Calculated properties

Q: What does HSE give for Al3As2GaP2 in No. 38 (+0.8% strain applied along the [100] axis)?
A: The computed minimum vertical band gap is 2.118 eV.

Task: estimate the vdW-DF3-opt1 result for Al2SSeTe in No. 9.
Answer: computed minimum vertical band gap 2.519 eV

Q: What does HSE03 give for Ga2TeSe in R3m (+1.5% biaxial strain in the (0001) plane)?
A: The computed minimum vertical band gap is 0.888 eV.
Experimentally, GaTe0.5Se0.5 (alloy, monoclinic, C2/m) has a band gap of 1.8 eV (nanostructure, photoluminescence).

Q: What does PBEsol+D3(BJ) give for Cu2HgS2SeSiTe in No. 8 (-1% strain applied along the [100] axis)?
A: The computed minimum vertical band gap is 0.485 eV.

Q: What does r²SCAN0 give for GaS in No. 160 (+3% biaxial strain in (0001), no Poisson relaxation)?
A: The computed minimum vertical band gap is 2.992 eV.
When unstrained GaS (hexagonal, P63/mmc) is measured, the smallest direct gap is 3.05 eV.

Q: What does r²SCAN+rVV10 give for Al4As4SZn in No. 160 (in the unit cell of ZnGa4As4S)?
A: The computed minimum vertical band gap is 1.901 eV.

Task: estimate the HSE result for α-MoTe2 ([1-100] axis strained by -1.5%, remaining dimensions unchanged).
Answer: computed minimum vertical band gap 1.476 eV
Measurements on unstrained MoTe2 (P63/mmc) find a smallest direct gap of 1.06 eV (spectroscopic ellipsometry).

Task: estimate the HSE result for Ga3In2P3Se3 in No. 25 (in the unit cell of In2Ga3P3S3).
Answer: computed minimum vertical band gap 1.505 eV

Task: estimate the CAM-B3LYP result for Pb4S2SeTe in No. 12.
Answer: computed minimum vertical band gap 3.277 eV

Q: What does r²SCAN give for AlNbO4 in No. 65 (+2% biaxial strain in (100), no Poisson relaxation)?
A: The computed minimum vertical band gap is 1.946 eV.

Q: What does HSE give for w-BN in No. 186 (+2.25% [1-100]/[11-20] shear strain)?
A: The computed minimum vertical band gap is 9.816 eV, the strain energy Es is 3.951 meV/atom and the stress in shear is 9.645 GPa.
In the lab, BN (hexagonal layered, P63/mmc) shows a smallest direct gap of 6.36 eV (film, 300 K, photocurrent excitation spectroscopy).

Task: estimate the DD-r²SCANH result for cubic Rb2Te.
Answer: computed minimum vertical band gap 3.838 eV

Task: estimate the QSGW result for Ag2F6HgMg in No. 148.
Answer: computed minimum vertical band gap 5.627 eV

Q: What does AK13 give for 2H-AlP (P = 0.5 GPa)?
A: The computed minimum vertical band gap is 3.607 eV.
Experiment gives AlP (cubic, F-43m) at ambient pressure a smallest direct gap of 3.6 eV (4.2 K, at Γ point).

Q: What does GGA-PBEsol give for ordered Mg0.5Hg0.5S in No. 166 (P = 4 GPa)?
A: The computed minimum vertical band gap is 1.775 eV.

Q: What does WC give for O3TiZn in No. 36?
A: The computed minimum vertical band gap is 2.498 eV.
Experimentally, O3TiZn (R-3) has a band gap of 3.1 eV.

Q: What does GAM give for BrCl2F4IK4 in No. 38 (under biaxial strain of -4.5% in the (001) plane)?
A: The computed minimum vertical band gap is 1.943 eV.

Task: estimate the HSE12s result for HfSe6SnZr in No. 149.
Answer: computed minimum vertical band gap 0.951 eV

Q: What does HSE give for Ge2InNbO8 in No. 119?
A: The computed minimum vertical band gap is 4.685 eV.

Q: What does OFR2 give for SiGe in P-6m2 (+1% biaxial strain in the (0001) plane)?
A: The computed minimum vertical band gap is 0.528 eV.

Q: What does vdW-DF-cx give for beta-Al2TiO5 in Cmcm?
A: The computed minimum vertical band gap is 3.355 eV.

Task: estimate the DD-r²SCANH+SOC result for Ga2N4SnZn in No. 121.
Answer: computed minimum vertical band gap 2.154 eV

Task: estimate the HISS result for Cl2HK in No. 140 (in the unit cell of KHBr2).
Answer: computed minimum vertical band gap 7.004 eV

Task: estimate the B3LYP result for In3P2Sb in No. 119.
Answer: computed minimum vertical band gap 0.833 eV

Task: estimate the SCAN+rVV10 result for LiSe2Ta in No. 187.
Answer: computed minimum vertical band gap 1.629 eV

Task: estimate the HISS result for AlAs7Ga6 in No. 119.
Answer: computed minimum vertical band gap 1.886 eV

Q: What does r²SCAN give for YWN3 in Pm (+2.4% biaxial strain in the (001) plane)?
A: The computed minimum vertical band gap is 1.443 eV.

Task: estimate the HISS result for BaNa2Sb2Sr in No. 115 (in the unit cell of Na2BaSrAs2).
Answer: computed minimum vertical band gap 2.075 eV

Task: estimate the DD-RSH-CAM result for F4GaTl in No. 123.
Answer: computed minimum vertical band gap 7.574 eV

Q: What does DD-r²SCANH give for Na2ScSbS4 in P2/m (on the lattice of Na2ScSbSe4)?
A: The computed minimum vertical band gap is 2.476 eV.

Q: What does DD-PBE0 give for double perovskite Sr2AlTaO6 in Fm-3m (at 5 GPa)?
A: The computed minimum vertical band gap is 5.780 eV.

Task: estimate the HSE result for SnGe4SSe4 in R3m (-2% uniaxial strain along [0001]).
Answer: computed minimum vertical band gap 0.606 eV, strain energy Es 0.708 meV/atom and uniaxial normal stress (compression negative) -0.497 GPa